Compound & Symmetry & Case & Theory & Remark & Result & measured \\
\hline
Ta2Se & P4/nmm & -3% biaxial strain in the (001) plane & HSE06+D3(BJ) & - & DOS within ~0.2 eV of E$_F$ 0.407 states/eV per atom; elastic strain energy 45.40 meV per atom; direction-averaged in-plane stress σ$_{ip}$ (positive for tension) -14.87 GPa & - \\
MoV$_4$Hf & Cmmm, orthorhombic & - & HISS & - & DOS within ~0.2 eV of E$_F$ 0.733 states/eV per atom & - \\
Hf$_3$S$_2$Te$_4$ & P3m1, trigonal & - & r2SCAN+D3(BJ) & - & DOS within ~0.2 eV of E$_F$ 0.138 states/eV per atom & - \\
WTe3 & Cmcm & +1.8% shear strain between [001] and [100] & HSE06 & - & DOS within ~0.2 eV of E$_F$ 0.248 states/eV per atom & - \\
CoFe$_2$Ge & F$\bar{4}$3m, cubic & -1% uniaxial strain along [001] & rMS-RPBEl & - & DOS within ~0.2 eV of E$_F$ 0.416 states/eV per atom; avg. Fermi velocity v$_F$ 4.121 10⁵ m/s; spin polarisation near the Fermi level 39.47 %; max. atomic spin moment m$_s$ 2.702 Bohr magnetons & - \\
Ir$_3$Sc$_4$ & R$\bar{3}$m, rhombohedral & -0.5% uniaxial strain along [11-20] & r2SCAN & - & DOS within ~0.2 eV of E$_F$ 0.577 states/eV per atom; elastic strain energy 0.177 meV per atom; uniaxial stress (tension positive) -0.648 GPa & - \\
CoNi7 & Fm-3m & - & r2SCAN+rVV10 & - & DOS within ~0.2 eV of E$_F$ 1.020 states/eV per atom; spin polarisation near the Fermi level -76.38 %; max. atomic spin moment m$_s$ 1.956 Bohr magnetons & - \\
NbC & P-6m2 & - & TPSS & - & DOS within ~0.2 eV of E$_F$ 0.849 states/eV per atom; avg. Fermi velocity v$_F$ 3.543 10⁵ m/s & - \\
In$_2$AlN$_2$P & P3m1, trigonal & +2.25% shear strain between [11-20] and [1-100] & PBEsol & - & DOS within ~0.2 eV of E$_F$ 0.124 states/eV per atom; elastic strain energy 1.133 meV per atom; shearing stress 0.950 GPa & - \\
GaAgPdPt & P4mm, tetragonal & - & optB86b-vdW & - & DOS within ~0.2 eV of E$_F$ 0.264 states/eV per atom; avg. Fermi velocity v$_F$ 8.970 10⁵ m/s & - \\
YScSe & P4/nmm & - & r2SCAN & - & DOS within ~0.2 eV of E$_F$ 0.762 states/eV per atom; G$_{VRH}$ 49.75 GPa; E$_{VRH}$ 122.7 GPa; elastic constant C$_{11}$ 129.5 GPa; elastic constant C$_{12}$ 64.36 GPa; elastic constant C$_{13}$ 40.69 GPa & - \\
YSc2InP & P4/mmm & - & mBEEF & - & DOS within ~0.2 eV of E$_F$ 0.456 states/eV per atom & - \\
Ag$_3$RuLa$_4$ & Pmm2, orthorhombic & - & r2SCAN & - & DOS within ~0.2 eV of E$_F$ 0.775 states/eV per atom; G$_{VRH}$ 13.59 GPa; E$_{VRH}$ 37.58 GPa; VRH Poisson's ratio 0.383; polycrystalline longitudinal sound velocity 3.116 km s⁻¹; transverse sound velocity v$_t$ of the polycrystalline aggregate 1.356 km s⁻¹ & - \\
AlCuCo & I4mm, tetragonal & +1.5% uniaxial strain along [100] & r2SCAN & - & DOS within ~0.2 eV of E$_F$ 0.425 states/eV per atom; avg. Fermi velocity v$_F$ 4.414 10⁵ m/s & - \\
Ti$_3$SSe$_5$ & Cm, monoclinic & - & MGGAC & - & DOS within ~0.2 eV of E$_F$ 0.118 states/eV per atom & - \\
CV2 & P-3m1 & +2.4% uniaxial strain along [0001], other dimensions held & r2SCAN & - & DOS within ~0.2 eV of E$_F$ 0.399 states/eV per atom; avg. Fermi velocity v$_F$ 2.337 10⁵ m/s; elastic strain energy 8.861 meV per atom; uniaxial stress (tension positive) 10.63 GPa & - \\
Hg$_2$Sn$_2$SeTe$_3$ & I4/mmm, tetragonal & - & PBEsol & - & DOS within ~0.2 eV of E$_F$ 0.346 states/eV per atom & - \\
YFe2C6 & P-31m & - & PBEsol & doubtful: the cell's symmetry or starting geometry may have kept it from a lower structure & DOS within ~0.2 eV of E$_F$ 0.532 states/eV per atom & - \\
NbW5Mo & Fmm2 & -2% biaxial strain in the (010) plane & HSE06 & - & DOS within ~0.2 eV of E$_F$ 0.321 states/eV per atom & - \\
Li3BiSe4 & I4/mmm & - & vdW-DF3-opt1 & - & DOS within ~0.2 eV of E$_F$ 0.892 states/eV per atom & - \\
RhAuMnHf & F$\bar{4}$3m, cubic & - & WC & - & DOS within ~0.2 eV of E$_F$ 0.723 states/eV per atom; avg. Fermi velocity v$_F$ 5.149 10⁵ m/s; spin polarisation near the Fermi level -21.86 %; max. atomic spin moment m$_s$ 3.890 Bohr magnetons & - \\
CoPd$_3$ & P6$_3$/mmc, hexagonal & -0.75% biaxial strain in the (0001) plane & r2SCAN & - & DOS within ~0.2 eV of E$_F$ 1.014 states/eV per atom; spin polarisation near the Fermi level -72.76 %; max. atomic spin moment m$_s$ 2.274 Bohr magnetons & unstrained CoPd3 (alloy, Fm-3m): ordered moment 2 μB (for Co, neutron diffuse scattering) \\
Ir$_2$FeHf$_3$ & P4/mmm, tetragonal & - & r2SCAN & doubtful & DOS within ~0.2 eV of E$_F$ 0.539 states/eV per atom & - \\
VHf$_2$S$_6$ & R$\bar{3}$, rhombohedral & at 2 GPa & OFR2 & doubtful & DOS within ~0.2 eV of E$_F$ 0.397 states/eV per atom & - \\